DFT results

We ran DFT-HSE06 on dolomite-type CdMgC$_{2}$O$_{6}$ and found that its electron effective mass is 0.90 m_e. When LiZnGe (lithium zinc germanide) [P6$_{3}$/mmc, #194] is calculated with PET-OMAD-S (machine-learned potential), the elastic constant C44 is 11.12 GPa, the Poisson's ratio (Hill average) is 0.338, the longitudinal speed of sound in a polycrystal is 4.094 km/s, the transverse speed of sound in a polycrystal is 2.026 km/s and the elastic Debye temperature is 271.5 K. We ran r2SCAN+D3(BJ) on C$_{4}$H$_{20}$Cl$_{6}$Ir$_{2}$O$_{6}$ [P-1, #2] (-1.6% isotropic strain within the (001) plane) and found that its lattice constant a is 6.985 Å, its lattice constant b is 7.265 Å, its lattice constant c is 8.680 Å, its density is 3.087 g/cm³, its mean distance to the nearest neighbour is 1.286 Å and its shortest distance from H to its first shell of neighbours is 0.979 Å. In the lab, C4H20Cl6Ir2O6 (P-1) shows a = 7.144, b = 7.488, c = 8.636 Å (single crystal, 100 K, single-crystal X-ray diffraction, on the paper's own axes). We ran DFT-HSE06 on SnSi$_{4}$ (tin silicide) [I4$_{1}$/amd, #141] (with the lattice vectors of GeSi$_{4}$) and found that its theoretical band gap is 0.54 eV. We ran GW (G0W0@HSE06) on SiSn [I-4, #82] and found that its theoretical smallest direct gap is 1.588 eV. When C$_{7}$H$_{3}$F$_{2}$As [P2$_{1}$/m, #11] (at a pressure of 4 GPa) is calculated with HSE06+D3, the lattice constant a is 3.560 Å, the lattice constant b is 7.245 Å, the lattice constant c is 10.98 Å, the density is 2.350 g/cm³, the mean distance to the nearest neighbour is 1.252 Å and the shortest distance from As to its first shell of neighbours is 1.651 Å. We ran PET-MAD-S 1.6 (machine-learned potential) on NaAlSe$_{2}$ (sodium aluminum selenide) [I4/mcm, #140] and found that its elastic constant C44 is 16.62 GPa and its Poisson's ratio (Hill average) is 0.302. When Ba$_{2}$SnAsBi [Cmc2$_{1}$, #36] is calculated with DFT-PBEsol, the theoretical band gap is 0.00 eV. When HfSi$_{5}$N$_{8}$ [F-43m, #216] is calculated with AM05, the volume is 9.2 Å³/atom. We ran PET-OMat-S (machine-learned potential) on Mo$_{10}$Si$_{6}$C [P-31m, #162] and found that its lowest optical phonon at the zone centre (negative if imaginary) is 104.5 cm⁻¹. When CaIn2SiO6 [Cc] is calculated with DFT-r2SCAN, the formation energy is -2.44 eV/atom. We ran DFT (LDA) on CoPd$_{2}$ intermetallic [I4/mmm, #139] and found that its magnetic moment is 0.89 μB/atom.